{"compound": "YScFe4", "space_group": "F-43m", "system": "under biaxial strain of -1.5% in the (001) plane", "method": "PBE+rVV10L", "calculated band gap [eV]": 0.0}
{"compound": "NiPS3", "space_group": "C2/m", "system": "+1.5% biaxial strain in the (001) plane, other dimensions held", "experiment": "unstrained NiPS3 (C2/m): band gap 1.6 eV", "method": "r²SCAN0", "calculated band gap [eV]": 4.1}